Simulation summary

| Compound | Symmetry | System | Theory | Remark | Result | experiment |
|---|---|---|---|---|---|---|
| orthorhombic Ga2Al2PSb3 | Pmm2, #25 | - | HISS | - | calculated minimum direct energy gap 1.175 eV | - |
| monoclinic In3GaP2Sb2 | Cm, #8 | - | HSE06 | - | calculated minimum direct energy gap 0.323 eV | - |
| orthorhombic O (oxygen) | Cmcm, #63 | - | r2SCAN+D3(BJ) | - | calculated minimum direct energy gap 1.278 eV | - |
| SrAl4S7 | C2/c | -1% uniaxial strain along [010] | GLLB-SC | - | calculated minimum direct energy gap 5.180 eV | - |
| rhombohedral CS2 (carbon disulphide) | R-3c, #167 | - | rVV10 | - | calculated minimum direct energy gap 2.727 eV | - |
| Al5AsSb4 | R3m | - | HSEsol+SOC | - | calculated minimum direct energy gap 0.804 eV | - |
| tetragonal Na2RuO2Cl4 | I4/mmm, #139 | - | r2SCAN+D3(BJ) | - | calculated minimum direct energy gap 1.892 eV | - |
| monoclinic TeBr3 | Cm, #8 | - | optB88-vdW | - | calculated minimum direct energy gap 1.606 eV | - |
| triclinic ZnGa2STe2Se | P1, #1 | +1.6% equibiaxial strain in (100) | HSE06 | - | calculated minimum direct energy gap 1.800 eV | - |
| tetragonal ordered AlAs0.25Sb0.75 | P-4m2, #115 | -2% strain applied along the [100] axis | HSE06 | - | calculated minimum direct energy gap 1.438 eV | - |
| LiAlSe2 | I-42d | - | HISS | - | calculated minimum direct energy gap 4.299 eV | LiAlSe2 (Pna21): band gap = 3.6 eV (powder, optical band gap) |
| Cs2AgBiCl6 double perovskite | Fm-3m | - | PBEsol | - | calculated minimum direct energy gap 2.666 eV | - |
| Zn5Se3Te2 | R3m | - | HSE06 | - | calculated minimum direct energy gap 1.472 eV; hole conductivity effective mass (directional harmonic mean) 0.279 m_0 | - |
| Al2PbBr6 | R3 | - | HSE06+D3 | - | calculated minimum direct energy gap 3.520 eV | - |
| K2NiF4-type dibarium stannate | - | -0.8% equibiaxial strain in (001) | HSE06 | - | calculated minimum direct energy gap 4.781 eV | - |
| orthorhombic ordered Mg0.75Zn0.25O | Pmmm, #47 | +1.2% equibiaxial strain in (001) | PBEsol | - | calculated minimum direct energy gap 3.307 eV | - |
| monoclinic HgAlSBr | Cm, #8 | at the lattice parameters of HgAlSeBr | DD-r2SCANH | - | calculated minimum direct energy gap 3.623 eV | - |
| orthorhombic RuGa2 | Fddd, #70 | - | HSE06 | - | calculated minimum direct energy gap 1.495 eV | - |
| trigonal LiLaSTe | P3m1, #156 | - | HISS | - | calculated minimum direct energy gap 3.875 eV; hole conductivity effective mass (directional harmonic mean) 0.502 m_0; G_Hill 17.02 GPa; modulus of elasticity (Hill average) 44.36 GPa; C11 79.06 GPa; C12 27.64 GPa | - |
| InGa2N3 | P3m1 | - | SCAN0 | - | calculated minimum direct energy gap 2.611 eV | - |
| Hg3MoN4 | Pmn21 | - | HSE06 | - | calculated minimum direct energy gap 1.336 eV | - |
| monoclinic Rb2AgInI4 | P2/m, #10 | - | AM05 | - | calculated minimum direct energy gap 2.675 eV | - |
| hexagonal perovskite Ba5Nb4O15 | - | - | HSE06 | - | calculated minimum direct energy gap 4.183 eV | smallest direct gap = 3.9 eV (powder, diffuse reflectance) |
| TeO2 | Fdd2 | +3% biaxial strain in the (001) plane, other dimensions held | r2SCAN | - | calculated minimum direct energy gap 4.124 eV | unstrained TeO2 (alpha-TeO2 (paratellurite), P41212): smallest direct gap = 3.79 eV (powder, diffuse reflectance spectroscopy) |
| monoclinic Mg2CdZnTe4 | Cm, #8 | +1.5% strain applied along the [010] axis | PBEsol | - | calculated minimum direct energy gap 1.378 eV | - |
| Na2ThBr2I4 | C2/m | - | HSE06 | - | calculated minimum direct energy gap 4.194 eV | - |
| cubic SrCaAuSb | F-43m, #216 | - | N12-SX | - | calculated minimum direct energy gap 0.573 eV | - |
| Sr2Y2AgAuSe2Te4 | Amm2 | - | DD-r2SCANH+SOC | - | calculated minimum direct energy gap 1.849 eV | - |
| AlGaTe3 | Cc | +2% biaxial strain in the (100) plane | HSE06 | - | calculated minimum direct energy gap 1.384 eV; elastic strain energy 4.034 meV/atom; direction-averaged in-plane stress σip (positive for tension) 0.934 GPa | - |
| tetragonal ordered Cd0.5Hg0.5S | I-42d, #122 | +1.5% equibiaxial strain in (100), other strain components zero | PBEsol+D3(BJ) | doubtful: the gap is so narrow that the bands may be crossed or inverted | calculated minimum direct energy gap 0.095 eV | - |
| hexagonal PbS2 (lead disulfide) | P6_3mc, #186 | - | LDA | doubtful: the gap is so narrow that the bands may be crossed or inverted | calculated minimum direct energy gap 0.209 eV | - |
| orthorhombic GaCl (gallium(I) chloride) | Cmcm, #63 | ε = +1.6% along [001], all other strain components zero | HSE06+D3(BJ) | doubtful: it relaxed to a cell whose proportions differ from the given one's by over 8% | calculated minimum direct energy gap 1.462 eV; elastic strain energy 1.748 meV/atom; applied uniaxial stress (σ > 0 for tension) 1.366 GPa | - |